Computed values

| compound | space group | case | theory | V/N [Å³ per atom] | measured |
|---|---|---|---|---|---|
| Hf₇Mn₂ | C2/m | - | r²SCAN | 19.3 | - |
| Al₂NiRu | P4/mmm | - | PBEsol | 12.5 | - |
| Ge₂N₂O | Imm2 | +2% biaxial strain in the (100) plane | r2SCAN+rVV10 | 14.1 | unstrained Ge2N2O (Cmc21): volume = 13.68 Å³/atom (diffraction) |
| Pt₃Ta | Pm3̄m | +1% biaxial strain in the (110) plane | TM | 15.6 | unstrained Pt3Ta (Pmmn): volume = 15.39 Å³/atom (diffraction) |
| zinc-blende GeSi | F4̄3m | -2.4% uniaxial strain along [001] | GFN1-xTB (tight binding) | 23.0 | - |
| Co₄CuSe₈ | F4̄3m | +1% biaxial strain in the (111) plane | r²SCAN | 18.7 | - |
| AgAuO₆Sr₄ | Cmcm | at 20 GPa | r²SCAN | 13.5 | - |
| cubic CaO₃Si perovskite | - | at 9 GPa | PBEsol | 8.8 | CaO3Si (P-1) at ambient pressure: volume = 13.36 Å³/atom (diffraction) |
| SSe₃Sn₄ | C2/m | -1.6% uniaxial strain along [001] | LDA | 25.5 | - |
| Ba2ZnBi2 | Ibam | - | PBEsol | 36.6 | volume = 36.96 Å³/atom (200 K, diffraction) |
| Ge₂Hf | Cmcm | - | r²SCAN | 17.7 | volume = 18.03 Å³/atom (diffraction) |
| FeTi₂V₃ | R3̄m | - | optB88-vdW | 14.1 | - |